Calculated properties

Cs3KRb2O6 (Imm2), +2.4% biaxial strain in the (001) plane by SevenNet-l3i5 (machine-learned potential) -> average volume per atom 26.3 A^3/atom
H4SnNCl3 (R3) by rev-vdW-DF2 -> average volume per atom 18.9 A^3/atom
CCl3F3Si (C2/m), +1.6% axial strain in the [100] direction by SevenNet-l3i5+D3(BJ) (machine-learned potential) -> average volume per atom 21.7 A^3/atom [experiment: unstrained CCl3F3Si (C2/m): volume = 21.24 Å³/atom (diffraction)]
high quartz (silica) by PBEsol -> average volume per atom 13.8 A^3/atom [experiment: volume = 13.23 Å³/atom (diffraction)]